Q: What does r2SCAN+rVV10 give for LiSbF$_6$ (space group R-3)?
A: The mean atomic volume is 12.0 A^3/atom.

Q: What does r2SCAN+rVV10 give for PdS$_2$ (space group C2/m) (NM calculation)?
A: The mean atomic volume is 18.4 A^3/atom.
Measurements on PdS2 (Pbca) find a volume of 18.99 Å³/atom (diffraction).

Q: What does DFT (r2SCAN) give for MnGaSi (space group Imma)?
A: The mean atomic volume is 15.1 A^3/atom.

Q: What does DFT (r2SCAN) give for CaRu2O5 (space group C2/c)?
A: The mean atomic volume is 10.8 A^3/atom.

Task: estimate the r2SCAN+U result for SrCo2GeO6 (space group P-1).
Answer: mean atomic volume 12.3 A^3/atom

Task: estimate the DFT (r2SCAN) result for Sr$_2$TiGeO$_6$ (space group Fm-3m).
Answer: mean atomic volume 11.4 A^3/atom

Task: estimate the DFT (r2SCAN) result for Sr2LaSi (space group P42/n).
Answer: mean atomic volume 36.3 A^3/atom

Task: estimate the DFT (r2SCAN) result for ZrTi2Ru (space group F-43m).
Answer: mean atomic volume 17.2 A^3/atom

Task: estimate the DFT (r2SCAN) result for AuSn$_5$Ge (space group P3m1).
Answer: mean atomic volume 29.9 A^3/atom

Task: estimate the r2SCAN+rVV10 result for AgSnTe$_3$ (space group R3m).
Answer: mean atomic volume 28.0 A^3/atom

Task: estimate the DFT (r2SCAN) result for Mg$_4$Mn$_3$Ga$_3$ (space group Cmmm).
Answer: mean atomic volume 17.6 A^3/atom

Q: What does HSE06+D3 give for CrP$_2$N$_5$ (space group P2$_1$/c)?
A: The mean atomic volume is 11.2 A^3/atom.

Task: estimate the DFT (r2SCAN) result for NbFeRh$_2$ (space group I4/mmm).
Answer: mean atomic volume 14.4 A^3/atom

Task: estimate the HSEsol result for Cs$_3$LiInSn$_2$Bi (space group P2$_1$2$_1$2$_1$).
Answer: mean atomic volume 44.2 A^3/atom

Q: What does r2SCAN+rVV10 give for VSnAs$_2$ (space group C2/m)?
A: The mean atomic volume is 19.0 A^3/atom.

Task: estimate the DFT (r2SCAN) result for La3Si3Sb (space group P-1).
Answer: mean atomic volume 27.9 A^3/atom